Calculated properties

With PET-OMAD-S (machine-learned potential), we obtain for HfRhPdCu (space group Pmmm) (remark: without LO-TO splitting) a top zone-centre optical mode of 207 cm⁻¹.

Calculations on LaSeCl (space group Pmmn, orthorhombic) with r2SCAN+D3(BJ) yield a density of 4.783 g/cm^3, an average nearest-neighbor distance of 2.960 Å, a unit-cell edge length a of 4.747 Å, a lattice parameter b of 5.225 Å, a c lattice constant of 7.093 Å and a La-site bond length averaged over the 6 nearest neighbours of 2.974 Å.

With SCAN, we obtain for MgLa2Y (space group P4mm, tetragonal) ((001) plane strained biaxially by +0.8%) a V/N of 33 A^3/atom.

With MACE-MPA-0 (machine-learned potential), we obtain for ScZnRhO4 (space group Imma, orthorhombic) a lowest zone-center optical phonon frequency (negative if imaginary) of 103.9 cm⁻¹.

Calculations on NbZr3C2N2 (space group Cmmm, orthorhombic) (at the lattice parameters of HfZr3C2N2) with DFT-PBEsol yield an electron-phonon coupling constant λ of 0.634 and a mean free path le of conduction electrons at 300 K of 5.039 nm.

Calculations on C2NbMo3 (space group P-3m1, trigonal) with PET-MAD-S 1.6 (machine-learned potential) yield a Hill shear modulus of 103.0 GPa, a modulus of elasticity (Hill average) of 271.4 GPa, an elastic stiffness constant C11 of 410.1 GPa, an elastic stiffness constant C12 of 158.9 GPa, an elastic stiffness constant C13 of 173.1 GPa and an elastic stiffness constant C33 of 398.8 GPa.

Calculations on BaMgBiF (space group P4/nmm, tetragonal) (+2% biaxial strain parallel to (001), zero out-of-plane strain) with WC yield a computed smallest valence-to-conduction band gap at the same k-point of 0.982 eV. In experiments on unstrained BaMgBiF (LaOAgS-type (1111) tetragonal, P4/nmm), the band gap is 0.9 eV (powder, diffuse reflectance).

Calculations on Hf5Ni (space group P4/mmm) with DFT-HSE06 yield a V/N of 20 A^3/atom.

With AM05, we obtain for YCu2Al3 (space group P6/mmm, hexagonal) an average DOS within approximately ±0.2 eV of the Fermi level of 0.252 states/eV per atom, a Hill shear modulus of 77.44 GPa, a modulus of elasticity (Hill average) of 187.1 GPa, an elastic stiffness constant C11 of 192.8 GPa, an elastic stiffness constant C12 of 53.12 GPa and an elastic stiffness constant C13 of 61.03 GPa.

Calculations on LiNbO3-type ZnGeO3 (space group R3c) with DFT-PBEsol (remark: without LO-TO splitting) yield a top zone-centre optical mode of 714 cm⁻¹.

With RPA@r2SCAN, we obtain for ZnGa2SiAs4 (space group I-42m) an E_f of -0.4 eV per atom.

With DFT-r2SCAN, we obtain for Cd2HgSe2Te (space group Cm, monoclinic) an average distance from Te to its 4 nearest neighbors of 2.819 Å.

With DD-PBE0, we obtain for Ga2Al2Te3Se3 (space group Cm) a computed smallest valence-to-conduction band gap at the same k-point of 1.413 eV.

Calculations on TlCd2BO3BrCl (space group R3) with DFT-HSE06 yield a computed band-gap energy of 4.2 eV.

With WC, we obtain for VMoPtNi (space group Pmmm, orthorhombic) an average DOS within approximately ±0.2 eV of the Fermi level of 0.917 states/eV per atom and an average electron speed at the Fermi level of 3.194 10⁵ m/s.

Calculations on Ra2TlTaO6 (space group Fm-3m, cubic) with DFT-HSE06 yield an electron effective mass of 0.35 m0.

With DFT-PBEsol, we obtain for CsVBr6 (space group C2/m, monoclinic) (at the lattice parameters of CsVCl6) an average nearest-neighbor distance of 2.544 Å and an average first-shell bond length around the Br site of 2.406 Å.

Calculations on La2Co3AgSi4 (space group C222, orthorhombic) with DFT-PBEsol yield a V/N of 16 A^3/atom.

With DFT-r2SCAN, we obtain for wurtzite InP (space group P6_3mc, hexagonal) (ε_[11-20] = -1.6%, uniaxial) a V/N of 26 A^3/atom. Experimentally, unstrained InP (F-43m) has a volume of 25.27 Å³/atom (diffraction).

Calculations on CoB (space group Pnma) with DFT-r2SCAN yield a longest center-to-vertex distance in the B coordination polyhedron of 2.127 Å.

With HSE12s, we obtain for YCr2GeSi (space group I4mm, tetragonal) (remark: not the ground state; doubtful) a V/N of 18 A^3/atom.

With DFT-PBEsol, we obtain for SrPtAl2Si (space group I4mm) an elastic stiffness constant C33 of 163.2 GPa, an elastic stiffness constant C44 of 53.61 GPa, a Drude plasma energy ħω_p averaged over directions of 4.824 eV, an in-plane Drude plasma frequency of 5.088 eV, an ωp ∥ c of 4.247 eV and a ⟨ρλ⟩ (orientational average) of 14.19 10⁻¹⁶ Ω m².

With DFT-r2SCAN, we obtain for Mg2AsP7 (space group P1) a V/N of 20 A^3/atom.

Calculations on ordered Ta2.5Nb0.5CN2 (space group Amm2, orthorhombic) with MACE-MPA-0 (machine-learned potential) yield an E_f of -0.7 eV per atom.

With DFT-PBEsol, we obtain for Sr4NiPtCu2P4 (space group Imm2) (-2% biaxial strain in the (001) plane) a V/N of 20 A^3/atom.

Calculations on Ga4GeAs2Se (space group I-42m) with RS-DDH yield a computed band-gap energy of 0.9 eV.

Calculations on Lu6Pb3O2 (space group I4/mmm, tetragonal) (at the lattice parameters of La6Pb3O2) with DFT-HSE06 (remark: doubtful: a control may not isolate what it is meant to, or may not be quite as described) yield an average DOS within approximately ±0.4 eV of the Fermi level of 0.468 states/eV per atom.

Calculations on Ga2SeTe2 (space group Imm2) (+2% biaxial strain in the (001) plane) with DFT-r2SCAN yield a low-frequency dielectric constant of 12.

Calculations on Rh2ZnAl (space group Fm-3m, cubic) with DFT-PBEsol yield a computed band-gap energy of 0.0 eV.

With DFT-HSE06, we obtain for TiRu7 (space group P-6m2, hexagonal) a V/N of 14 A^3/atom.

Calculations on MgCd4S3Te2 (space group R3m) (on the lattice of MgZn4S3Te2) with HSEsol yield a computed smallest valence-to-conduction band gap at the same k-point of 1.080 eV.

Calculations on cristobalite-type AlPO4 (space group I-4, tetragonal) ((001) plane strained biaxially by -3%) with DFT-HSE06 yield a computed band-gap energy of 7.7 eV. In experiments on unstrained AlPO4 (phase not stated), the optical gap is 8.1 eV.